PBEsol predicts that monoclinic GaScN2 (Cm) (-1% strain applied along the [010] axis) has a V/N of 12.3 Å³/atom.
PBEsol gives cubic ZnIrFeTi (F-43m) a V/N of 13.1 Å³/atom.
Measurements on unstrained InAgO2 (R-3m) find a volume of 14.63 Å³/atom (diffraction). PET-OMat-S+D3(BJ) (machine-learned potential) predicts that 3R-InAgO2 (-2% strain applied along the [11-20] axis) has a V/N of 14.8 Å³/atom.
PBEsol predicts that Na2LaBiTe2S2 (P2/m) has a V/N of 29.1 Å³/atom.
LDA predicts that monoclinic Al2Ga2Te3S3 (Cm) has a V/N of 23.2 Å³/atom.
PET-MAD-S 1.6 (machine-learned potential) gives tetragonal La3Ba (P4/mmm) a V/N of 40.9 Å³/atom.
HSE06+D3(BJ) predicts that monoclinic Sb2N4Se3S (Cm) has a V/N of 23.9 Å³/atom.
PBEsol gives orthorhombic AuBa2 (Amm2) a V/N of 41.9 Å³/atom.
OFR2 predicts that monoclinic Al2Ag2SSe3 (C2) (+2.4% strain applied along the [100] axis) has a V/N of 23.3 Å³/atom.
PBEsol predicts that cubic Ni2TiSi (Fm-3m) has a V/N of 11.7 Å³/atom.
vdW-DF3-opt2 predicts that trigonal PdRh (P3m1) has a V/N of 14.4 Å³/atom.
WC predicts that trigonal Cu2AgPd3 (P-3m1) has a V/N of 14.0 Å³/atom.